With DFT (PBEsol), we obtain for Pb3NSb in Pm-3m a cell volume per atom of 25.3 A^3/atom.

Calculations on fluorite-type PtGa2 in Fm-3m with DFT-LDA yield a cell volume per atom of 17.0 A^3/atom. When PtGa2 (Fm-3m) is measured, the volume is 17.21 Å³/atom (diffraction).

With DFT (PBE), we obtain for MgCd₇Se₃Te₅ in Cm a lattice constant a of 14.90 Å, a b-axis lattice constant of 9.105 Å, a lattice parameter c of 7.895 Å, a crystal density of 5.229 g/cc, a nearest-neighbor distance averaged over all atoms of 2.746 Å and a conventional-cell β of 90.11 °.

Calculations on Nb2WMo in Cmm2 (+0.8% uniaxial strain along [100]) with DFT (PBE) yield a lattice constant a of 3.253 Å, a b-axis lattice constant of 4.570 Å, a lattice parameter c of 9.131 Å, a crystal density of 11.39 g/cc, a nearest-neighbor distance averaged over all atoms of 2.754 Å and a shortest Mo–X distance (X in the first shell) of 2.711 Å.

Calculations on LaMnAu2 in P4/mmm with DFT-LDA yield a theoretical E_gap of 0.00 eV.

With PET-OMat-S (machine-learned potential), we obtain for cobalt monosilicide in Pnma a cell volume per atom of 11.7 A^3/atom.

Calculations on Sr₂Tl₂NP in Pmmm with DFT (PBE) yield a density of electronic states g(E) within roughly 0.2 eV on either side of the Fermi level of 0.468 states/eV per atom.

Calculations on cadmium(II) oxide in P4₂/mnm with DFT (PBE) yield a crystal density of 5.963 g/cc, a nearest-neighbor distance averaged over all atoms of 2.200 Å, a lattice constant a of 6.238 Å, a lattice parameter c of 3.676 Å and an average distance from the Cd site to its 4 nearest neighbors of 2.232 Å. In experiments on CdO (Fm-3m), the density is 8 g/cm³.

Calculations on YGaAl2N4 in P3m1 with HSE03 yield a theoretical E_gap of 2.82 eV.

Calculations on Ga₄AlP₂As₃ in I4̄m2 with AM05 (remark: doubtful: it includes the strain energy of another functional's geometry) yield a formation enthalpy of -0.37 eV/atom.

Calculations on Mn₂NiCuSb₂ in R3m with PET-OMat-S (machine-learned potential) yield a cell volume per atom of 18.1 A^3/atom.

Calculations on MoReS₂Se₂ in P6̄m2 with PBE+D3(BJ) yield a theoretical E_gap of 0.00 eV.

Calculations on SrSnO3 in Imma with PET-OMat-S (machine-learned potential) yield a cell volume per atom of 13.8 A^3/atom. In experiments on SrSnO3 (Pnma), the volume is 13.07 Å³/atom (diffraction).

With r2SCAN meta-GGA, we obtain for AgLi₂F₃ in I4/mmm (remark: doubtful: it includes the strain energy of another functional's geometry) a formation enthalpy of -2.29 eV/atom.

With r2SCAN meta-GGA, we obtain for Ni₃Cu₃Sn₂ in Pm (strained +4.5% in shear between [010] and [001]) a density of electronic states g(E) within roughly 0.2 eV on either side of the Fermi level of 0.460 states/eV per atom, an E_strain of 4.813 meV per atom and a shear stress of 2.617 GPa.

With GW (G0W0 from PBEsol), we obtain for Al₂SeS in P6̄m2 (fixed Ga₂SeS cell) a theoretical direct band gap of 3.075 eV.

With DFT (PBEsol), we obtain for Pt₅NiGe₂Si₂ in Cm (-3% biaxial strain parallel to (001)) an electronic density of states at the Fermi level N(E_F) of 0.314 states/eV per atom.

Calculations on Rh2O3(II)-type indium sesquioxide with SevenNet-0 (machine-learned potential) yield a relative energy E_rel (reference: Ia3̄ structure) of 48.90 meV per atom.

With DFT-LDA, we obtain for Si2CGe in P3m1 a density of electronic states g(E) within roughly 0.2 eV on either side of the Fermi level of 0.226 states/eV per atom and an average v_F of 5.408 10⁵ m/s.

Calculations on HfSSe in P3m1 with DFT-LDA yield a cell volume per atom of 22.0 A^3/atom.

With r2SCAN meta-GGA, we obtain for hcp La in P63/mmc (-1.6% biaxial strain in the (0001) plane) a cell volume per atom of 37.1 A^3/atom. Measurements on unstrained La (Fm-3m) find a volume of 37.13 Å³/atom (diffraction).

Calculations on Fe₂Co₂SbAs in F4̄3m with DFT (PBE) yield a formation enthalpy of -0.03 eV/atom.

Calculations on YAl₃Ga₂N₆ in P3m1 with MACE-MPA-0 (machine-learned potential) yield a cell volume per atom of 9.8 A^3/atom.

With DFT (PBE), we obtain for InBN₂ in P3m1 a lattice constant a of 3.082 Å, a lattice parameter c of 5.222 Å, a crystal density of 5.940 g/cc and a nearest-neighbor distance averaged over all atoms of 1.714 Å.

With DFT (PBEsol), we obtain for Ti₂WNiSi₄ in Pm (-2.4% biaxial strain parallel to (001)) a lattice constant a of 4.725 Å, a b-axis lattice constant of 3.608 Å, a lattice parameter c of 6.375 Å, a crystal density of 6.949 g/cc, a nearest-neighbor distance averaged over all atoms of 2.344 Å and a shortest W–X distance (X in the first shell) of 2.519 Å.

With DFT (PBEsol), we obtain for half-Heusler MgCuBi in F4̄3m a lowest ω_opt(Γ) (< 0 if imaginary) of 144.0 cm^-1.

Calculations on MgCdAsCl in P3m1 (fixed MgZnAsCl cell) with DFT (PBEsol) yield a nearest-neighbor distance averaged over all atoms of 2.518 Å and a mean first-shell distance at the Cd site of 2.493 Å.

Calculations on Sn₄Ge₃Si₅ in Cm (+2% biaxial strain parallel to (010)) with revPBE yield a density of electronic states g(E) within roughly 0.4 eV on either side of the Fermi level of 0.074 states/eV per atom, an E_strain of 7.715 meV per atom and a mean biaxial stress (tension positive) of 1.996 GPa.

With DFT (PBE), we obtain for Hf2CN in P-3m1 a cell volume per atom of 12.2 A^3/atom.

With DFT (PBE), we obtain for WMo₃N₄ in P3m1 (P3m1 ordering, 6% unlike pairs) (remark: doubtful: it includes the strain energy of another functional's geometry) a formation enthalpy of -0.35 eV/atom.

With DFT (PBEsol), we obtain for SrCu2Sb2 in P4/nmm (+1% biaxial strain in the (001) plane, other dimensions held) a density of electronic states g(E) within roughly 0.2 eV on either side of the Fermi level of 0.309 states/eV per atom, an E_strain of 1.850 meV per atom and a mean biaxial stress (tension positive) of 1.477 GPa.

With DFT (PBE), we obtain for CeTi2Sn2Sb in P4mm a density of electronic states g(E) within roughly 0.2 eV on either side of the Fermi level of 2.317 states/eV per atom, a spin polarisation near the Fermi level of 52.84 % and a largest local spin magnetic moment μ_spin of 0.735 Bohr magnetons.